{"formula": "intermetallic PdNi2Sn2", "sg": "No. 51", "xc": "DFT-PBE", "lattice constant a [Å]": 5.419, "lattice constant b [Å]": 4.197, "lattice constant c [Å]": 7.184}
{"formula": "Re6CdGeC2", "sg": "No. 123", "xc": "DFT-PBEsol", "density [g/cm³]": 16.21, "mean distance to the nearest neighbour [Å]": 2.202, "lattice constant a [Å]": 4.081, "lattice constant c [Å]": 8.159, "mean distance from the Cd site to its 12 nearest neighbours [Å]": 2.918}
{"formula": "high tridymite (silicon(IV) oxide)", "case": "+2% biaxial strain in the (0001) plane", "xc": "DFT-PBEsol", "strain normal to the (0001) plane [%]": -1.423}
{"formula": "CdSc2O4 (cadmium scandium oxide)", "sg": "No. 227", "case": "on the lattice of CdIn2O4", "xc": "DFT-PBE", "shear modulus (Hill average) [GPa]": 56.20, "Young's modulus (Hill average) [GPa]": 141.2, "elastic constant C11 [GPa]": 149.7, "elastic constant C12 [GPa]": 69.97, "elastic constant C44 [GPa]": 70.75}
{"formula": "CuZn2InS4", "sg": "I-42m", "case": "on the lattice of CuZn2GaS4", "xc": "DFT-PBEsol", "mean distance to the nearest neighbour [Å]": 2.272, "mean distance from the In site to its 4 nearest neighbours [Å]": 2.431}
{"formula": "wurtzite magnesium monoxide", "sg": "No. 186", "xc": "GLLB-SC", "calculated smallest direct gap [eV]": 6.929, "measured": "MgO (rock salt, Fm-3m): band gap = 7.83 eV"}
{"formula": "Ga4TeSeS2", "sg": "No. 156", "xc": "DFT (LDA)", "volume [Å³/atom]": 23.7}
{"formula": "InBCO", "case": "2D sheet", "xc": "DFT (LDA)", "remark": "doubtful", "ionization potential [eV]": 7.90}
{"formula": "ordered Ta0.2Nb0.8N", "sg": "No. 187", "case": "+0.5% biaxial strain in the (0001) plane", "xc": "PW91", "calculated band gap [eV]": 0.00}
{"formula": "LiV3Zn2O8 (lithium vanadium zinc oxide)", "sg": "No. 12", "xc": "PBE+U", "lattice constant a [Å]": 10.26, "lattice constant b [Å]": 6.031, "lattice constant c [Å]": 5.964, "β of the conventional cell [°]": 125.3}
{"formula": "germanium", "sg": "No. 206", "xc": "GFN1-xTB (tight binding)", "volume [Å³/atom]": 22.6, "measured": "Ge (Fd-3m): volume = 22.63 Å³/atom (298 K, diffraction)"}
{"formula": "ordered Hg0.8Zn0.2S", "sg": "No. 160", "case": "-1.6% biaxial strain in the (10-10) plane", "xc": "MACE-MPA-0 (machine-learned potential)", "energy relative to the unstrained cell [meV/atom]": 3.054, "mean in-plane stress, positive in tension [GPa]": -1.188}
{"formula": "tantalum(IV) carbide", "sg": "No. 225", "case": "on the lattice of ZrC", "xc": "PET-MAD-S 1.6 (machine-learned potential)", "remark": "without LO-TO splitting", "highest zone-center phonon [cm-1]": 379}
{"formula": "anti-Ruddlesden–Popper Ba4As2O", "xc": "DFT-PBEsol", "density [g/cm³]": 5.222, "mean distance to the nearest neighbour [Å]": 2.889, "lattice constant a [Å]": 5.152, "lattice constant c [Å]": 17.13, "mean distance from the Ba site to its 2 nearest neighbours [Å]": 2.850, "measured": "a = 5.125 Å"}
{"formula": "BaTaNb2O6 (barium tantalum niobium oxide)", "sg": "No. 38", "xc": "DFT (LDA)", "volume [Å³/atom]": 12.6}
{"formula": "ordered In1.5Al0.5O3", "sg": "No. 146", "case": "+1.5% biaxial strain in the (11-20) plane", "xc": "DFT-r2SCAN", "electron effective mass [m_e]": 0.23}
{"formula": "zinc-blende GeC", "sg": "F-43m", "case": "+3% biaxial strain in the (001) plane, other dimensions held", "xc": "DFT (LDA)", "calculated band gap [eV]": 1.30}
{"formula": "GaB3N3As", "sg": "Pmm2", "xc": "r²SCAN+D3(BJ)", "volume [Å³/atom]": 12.2}
{"formula": "ordered CdS0.5Se0.5", "sg": "No. 160", "xc": "DFT-PBEsol", "lattice constant a [Å]": 4.201, "lattice constant c [Å]": 20.62, "density [g/cm³]": 5.310, "mean distance to the nearest neighbour [Å]": 2.546, "shortest distance from S to its first shell of neighbours [Å]": 2.517, "longest distance from S to its first shell of neighbours [Å]": 2.545}
{"formula": "ordered InP0.5As0.5", "sg": "No. 115", "xc": "DFT-HSE06", "calculated band gap [eV]": 0.47}
{"formula": "BaSrNb2O6 (barium strontium niobium oxide)", "sg": "No. 123", "xc": "LAK", "remark": "doubtful: it includes the strain energy of another functional's geometry", "formation energy [eV/atom]": -3.04}
{"formula": "Ni8CN", "sg": "P4/mmm", "case": "no spin", "xc": "DFT-PBEsol", "density of states within about 0.2 eV of the Fermi level [states/eV per atom]": 1.700}
{"formula": "intermetallic AgMo7", "sg": "No. 229", "xc": "EAM (force field)", "longitudinal speed of sound in a polycrystal [km/s]": 5.962, "transverse speed of sound in a polycrystal [km/s]": 3.266, "elastic Debye temperature [K]": 430.8}
{"formula": "Sr2RuO2S2", "sg": "Imm2", "case": "+2% biaxial strain in the (001) plane", "xc": "DFT-r2SCAN", "volume [Å³/atom]": 18.8}
{"formula": "PdNi3SiGe3", "sg": "No. 6", "xc": "vdW-DF-cx", "density of states within about 0.2 eV of the Fermi level [states/eV per atom]": 0.312}
{"formula": "alabandite (manganous sulfide)", "case": "at 6 GPa", "xc": "revPBE", "remark": "not the ground state", "calculated band gap [eV]": 0.00}
{"formula": "hcp gold", "xc": "DFT (LDA)", "remark": "doubtful", "density of states within about 0.2 eV of the Fermi level [states/eV per atom]": 0.299, "energy relative to the fcc structure [meV/atom]": 14.45}
{"formula": "HgSnGeO", "sg": "No. 160", "xc": "DFT-PBE", "remark": "without LO-TO splitting", "highest zone-center phonon [cm-1]": 524}
{"formula": "W2S3Se", "sg": "P2/m", "xc": "PBE+rVV10L", "remark": "doubtful: it includes the strain energy of another functional's geometry", "formation energy [eV/atom]": -0.80}
{"formula": "In2CS", "sg": "No. 156", "case": "+2% biaxial strain in the (0001) plane", "xc": "MACE-MPA-0 (machine-learned potential)", "lowest optical phonon at the zone centre (negative if imaginary) [cm⁻¹]": 49.89}
{"formula": "ordered GaTe0.5Se0.5", "sg": "No. 187", "xc": "PET-MAD-S 1.6+D3(BJ) (machine-learned potential)", "lowest optical phonon at the zone centre (negative if imaginary) [cm⁻¹]": 16.71}
{"formula": "2H-stannic sulfide", "sg": "No. 164", "case": "-1% uniaxial strain along [11-20]", "xc": "GW (G0W0 from PBE)", "calculated smallest direct gap [eV]": 2.560, "measured": "unstrained SnS2 (CdI2 type, P-3m1): smallest direct gap = 2.88 eV (single crystal, forbidden direct transitions, optical absorption)"}